Calculated properties

| Crystal | Symmetry | System | Functional | Volume [Å³ per atom] | measured |
|---|---|---|---|---|---|
| Ta | Im-3m, cubic | - | DFT-LDA | 17.2 | volume = 18.01 Å³/atom (diffraction) |
| CsCl-type TiRu | - | - | r²SCAN+SOC | 14.4 | volume = 14.47 Å³/atom (diffraction) |
| LaBiFe2O6 | R3, rhombohedral | +1% isotropic strain within the (0001) plane | SevenNet-0 (machine-learned potential) | 12.9 | - |
| NbWS4 | P-6m2 | +3% biaxial strain in the (0001) plane | PBE+D3(BJ) | 19.0 | - |
| Sc3InAlN5 | Cm | - | DFT (PBE) | 11.3 | - |
| Si2C3 | I-4m2, tetragonal | ε_[001] = +1.2%, uniaxial | DFT-LDA | 9.2 | - |
| SrSnTi2O6 | P4/mmm, tetragonal | at 2 GPa | DFT (PBEsol) | 11.8 | - |
| MgZn2Te3 | Imm2, orthorhombic | - | MACE-MPA-0 (machine-learned potential) | 31.4 | - |